We ran LDA on a (001) film of Sr5Sn2 (about 8 Å thick) (remark: doubtful) and found that its E_vac − EF is 2.4 eV. When the (001) surface of AgCuF3 (space group Pnma, #62) (film 11.0 angstroms in thickness) is calculated with PBEsol, the E_vac − EF is 6.4 eV. We ran TM on the (001) surface of LaAu4 (space group I4/mmm, #139) (film 4.8 angstroms in thickness) (remark: doubtful) and found that its electronic density of states near the Fermi level (within about 0.2 eV) is 0.477 states/eV per atom. We ran PET-OMAD-S (machine-learned potential) on Tl2ZrSe3 (space group P21/m, #11) and found that its shear modulus (VRH average) is 16.29 GPa, its polycrystalline Young's modulus (Hill) is 41.43 GPa, its Poisson's ratio (Voigt–Reuss–Hill average) is 0.271, its longitudinal acoustic velocity (polycrystalline average) is 2.626 km s⁻¹, its transverse sound velocity vt of the polycrystalline aggregate is 1.471 km s⁻¹ and its ΘD (elastic) is 162.3 K. We ran r2SCAN+D3(BJ) on substitutional Sb on the Se site (next to 3 Hf) in HfZrSe2Te2 (space group P-3m1, #164) (1 in every 16 substituted) and found that its electronic density of states near the Fermi level (within about 0.4 eV) is 0.188 states/eV per atom. When EuCa6 (space group R-3, #148) is calculated with r2SCAN, the magnetic moment is 1.1 μB/atom. We ran HSE06 on the (100) surface of TiPt3 (space group I4/mmm, #139) (film 7.8 angstroms in thickness) and found that its E_vac − EF is 4.7 eV. Measurements on TiPt3 (Pm-3m) find a work function of 5.02 eV (single crystal, (111) face, ultraviolet photoelectron spectroscopy). We ran PET-OMat-S (machine-learned potential) on Hf4InC2Sb (space group P-6m2, #187) and found that its formation energy is -0.8 eV atom⁻¹. When β-TaNO (space group P21/c, #14) is calculated with PBEsol, the formation energy is -2.1 eV atom⁻¹. We ran HSE06 on TiCoAl5 (space group P4/mmm, #123) and found that its electronic density of states near the Fermi level (within about 0.4 eV) is 0.256 states/eV per atom. We ran GAM on the (100) surface of InCu3Au4Sn4 (space group C2/m, #12) (film 19.9 angstroms in thickness) (remark: doubtful: it includes the strain energy of another functional's geometry) and found that its surface energy is 0.4 J/m^2. We ran HSE12s on substitutional Sn on the Al site in La5Pd2Al (space group Fmmm, #69) (1 in every 4 substituted) and found that its electronic density of states near the Fermi level (within about 0.4 eV) is 0.957 states/eV per atom.